Calculated properties

thallium indium selenide [Fd-3m, no. 227]
functional: r2SCAN, of the electrons alone, at long wavelengths
linear birefringence: 0.000
index of refraction (n): 3.778
observed: TlInSe2 (I4/mcm): refractive index 3.26 (at 1150 nm, along c, Sellmeier fit to earlier ellipsometry data)

Sc2PbN [P6_3/mmc, no. 194]
functional: DFT-r2SCAN
electrical resistivity at 300 K: 18.8 uOhm cm

KAl2GeAs [P6_3mc, no. 186]
functional: DFT-HSE06
theoretical minimum vertical gap between the valence and conduction bands: 0.73 eV

delafossite CuScO2 [R-3m]
functional: DFT-r2SCAN
volume: 12.8 A^3/atom
observed: volume 12.75 Å³/atom (diffraction)

Cu2Au2TiS4 [P4_2/mcm, no. 132]
functional: TASK
excess of the minimum direct energy gap over Eg (DFT, TASK functional): 0.09 eV

Ag3AsO4 [P-43n]
functional: DFT-r2SCAN
ρ: 6.63 g/cc
formation energy with respect to competing phases: 9 meV per atom
cohesive energy of the solid: 3.58 eV per atom
observed: density 6.657 g/cm³ (298 K)

CuBe4 [I4/m, no. 87], spin-orbit: if heavy
functional: phonons alone in r2SCAN, at 300 K
resistivity due to electron-phonon scattering at 300 K: 7.15 uOhm cm
conduction-electron mean free path at 300 K calculated with r2SCAN plus any correction for spin-orbit interaction: 15.8 nm

LiGa2Al(211) surface [P4/mmm, no. 123]
functional: DFT-r2SCAN
workfunction: 4.02 eV

Ca2SmRh [P3m1, no. 156]
functional: r2SCAN, for the best-conducting or the mean polarisation
remark: above a zero of ε1 at 1.19 eV that is too damped to count
lowest plasmon excitation energy (polarization-averaged or polarized along the best-conducting direction): 10.25 eV

Zr4CN3(10-11) surface [P-3m1, no. 164]
functional: DFT-r2SCAN
E_surf: 2.21 J m-2

Be2SiTe4 [I-42m]
functional: r2SCAN+rVV10
net magnetization: 0.00 μB/atom

Zn2AuInSn2Te8 [C2/m, no. 12]
functional: DFT-HSE06
theoretical Eg: 0.00 eV

HfGeTe4 [Pmn2_1, no. 31]
functional: rev-vdW-DF2
net magnetization: 0.00 μB/atom

silicon(IV) sulfide [Pna2_1, no. 33]
functional: DFT-HSE06
net magnetization: 0.00 μB/atom

In3O2 [R-3m, no. 166], spin-orbit: if heavy
functional: anisotropic Eliashberg theory in r2SCAN
anisotropic Eliashberg Tc (r2SCAN, with any spin-orbit correction): 2.0 K

cubic perovskite lanthanum aluminum oxide
functional: DFT-HSE06
theoretical minimum vertical gap between the valence and conduction bands: 5.03 eV
ρ: 6.59 g/cc
formation energy with respect to competing phases: -40 meV per atom
observed: LaAlO3 (perovskite, R-3c): density 6.532 g/cm³ (from unit-cell volume); LaAlO3 (rhombohedral perovskite, R-3c): band gap 5.5 eV (single crystal, 300 K, VUV optical absorption)

hafnium(IV) silicate [I4_1/amd, no. 141], temperature: 300
functional: DFT-r2SCAN
max. principal κL (300 K, BTE, r2SCAN): 22.22 W/m·K
κL (avg., isotopically pure, 300 K, r2SCAN-BTE): 20.42 W/m·K
Γ_4ph/Γ_total of heat-carrying phonons at 300 K (r2SCAN, BTE): 3.2 %
phonon mean free path at 50% cumulative lattice thermal conductivity at 300 K (BTE, r2SCAN): 88.6 nm
lattice contribution to the thermal conductivity along a at 300 K (Boltzmann transport, r2SCAN functional): 19.32 W/m·K
b-axis lattice thermal conductivity at 300 K from the Boltzmann transport equation with r2SCAN: 19.32 W/m·K
observed: thermal conductivity 11 W/(m K) (polycrystal, 295 K)

Sr3GeO [Pnma, no. 62]
functional: DFT-HSE06
theoretical minimum vertical gap between the valence and conduction bands: 0.73 eV

thallium monoselenide [I4/mmm, no. 139]
functional: DFT-r2SCAN
ρ: 8.57 g/cc
cohesive energy of the solid: 2.64 eV per atom
D(EF): 0.369 per eV per atom
observed: TlSe (tetragonal, I4/mcm): density 8.2 g/cm³

Sr2Tl [P-62m], (10-10) surface
functional: DFT-r2SCAN
workfunction: 2.63 eV

K2Hg2Sb2Te5Se [Pmn21]
functional: r2SCANh
enthalpy of formation: -0.52 eV per atom

HfBeBC [P-3m1, no. 164]
functional: DFT-r2SCAN
ρ: 9.23 g/cc
formation energy with respect to competing phases: 79 meV per atom
cohesive energy of the solid: 6.69 eV per atom
D(EF): 0.22 per eV per atom

Pt4IrSe4(10-2) surface [P2_1/c, no. 14]
functional: DFT-r2SCAN
E_surf: 0.61 J m-2

Pb4MgSe5 [C2/m, no. 12]
functional: DFT-HSE06
theoretical Eg: 0.96 eV